First-principles data

According to DFT-HSE06, the Ge2STe(11-20) surface (space group #160) (4.0 Å slab) has a calculated bandgap of 1.45 eV.
At the DFT-HSE06 level, the ScSeS(110) surface (space group #12) (14.5 Å slab) shows a calculated bandgap of 1.49 eV.
According to HISS+SOC, the (100) surface of Fr2VOF5 (space group I4mm) (9.5 Å film) has a calculated bandgap of 5.40 eV.
At the N12-SX level, the Si5CGe4(010) surface (space group #8) (3.7 Å slab) shows a calculated bandgap of 1.28 eV.
At the rVV10 level, a sheet of SnSe2 (space group R-3m) (3 layers) shows a calculated bandgap of 0.18 eV. As measured, bulk SnSe2 (P-3m1) has a band gap of 1.02 eV.
At the DFT-HSE06 level, the CdBeSSe(11-20) surface (space group #156) (5.7 Å slab) shows a calculated bandgap of 3.03 eV.
At the DFT-r2SCAN level, a 2D sheet of SnGeS2Se2 (space group #11) (1 layer thick) shows a calculated bandgap of 0.71 eV.
At the GLLB-SC level, Ga6P5Sb (space group #8) shows a calculated bandgap of 1.03 eV.
According to HISS, the Pd3Cs2S4(110) surface (space group #69) (5.4 Å slab) has a calculated bandgap of 1.20 eV.
At the DFT-HSE06 level, a (110) thin film of GaNi2Zr (approximately 8 Å thick, with Ge on the outermost Ga sites) shows a calculated bandgap of 0.00 eV.
At the DFT-HSE06 level, LuH2O2Cl (space group #11) shows a calculated bandgap of 6.41 eV.
According to DFT-HSE06, Al3Mn2Si2 (space group #8) has a calculated bandgap of 0.00 eV.
At the DFT-PBEsol level, the (001) surface of Sc5Sb4Se (space group Immm) (10.1 Å film) shows a calculated bandgap of 0.00 eV.
At the SG4 level, Nb3Ta10 (space group #2) shows a calculated bandgap of 0.00 eV.
According to DFT-HSE06, NiFeHf4As2 (space group #6) has a calculated bandgap of 0.00 eV.
At the DFT (LDA) level, ZrSnBr6 (space group #148) shows a calculated bandgap of 1.63 eV.
According to DFT-HSE06, the In4Ca9(101) surface (space group #87) (4.9 Å slab) has a calculated bandgap of 0.00 eV.
At the DFT-r2SCAN level, the GaAu(11-20) surface (space group #194) (3.8 Å slab) shows a calculated bandgap of 0.00 eV. When bulk GaAu (Pnma) is measured, the band gap is 0 eV (a metal, no gap).
At the r2SCAN+rVV10 level, In6SeS (space group #10) shows a calculated bandgap of 0.00 eV.
According to DFT-r2SCAN, PdIr6Cr (space group #123) has a calculated bandgap of 0.00 eV.
According to vdW-DF3-opt1, the (010) surface of Pt2Au2Cu3 (space group P-1) (10.7 Å film) has a calculated bandgap of 0.00 eV.
According to HSE12s, the MoVN2(11-20) surface (space group #187) (4.2 Å slab) has a calculated bandgap of 0.00 eV.
According to HSEsol, CoZrGe (space group #62) has a calculated bandgap of 0.00 eV.
At the DFT-HSE06 level, AgAu3Sr2 (space group #8) shows a calculated bandgap of 0.00 eV.
According to r2SCAN+rVV10, the NiPt8(001) surface (space group #139) (7.7 Å slab) has a calculated bandgap of 0.00 eV.
At the DFT-r2SCAN level, the FeSbSe(010) surface (space group #14) (6.0 Å slab) shows a calculated bandgap of 0.27 eV.
At the HSEsol level, Cu2Mg5Ca (space group #71) shows a calculated bandgap of 0.00 eV.
According to DFT-HSE06, InZr4Hf (space group #10) has a calculated bandgap of 0.00 eV.
According to MS0, the Sn2Ga2In3(100) surface (space group #12) (5.1 Å slab) has a calculated bandgap of 0.00 eV.
At the DFT-PBEsol level, the Co2HfP2(10-11) surface (space group #164) (13.9 Å slab) shows a calculated bandgap of 0.00 eV.
According to HISS, a (100) film of YAuCuSi2 (about 10 Å thick, with Cd for the outermost Au) has a calculated bandgap of 0.00 eV.
According to DFT-r2SCAN, WSiGe (space group #153) (remark: doubtful: the gap is so narrow that the bands may be crossed or inverted) has a calculated bandgap of 0.03 eV.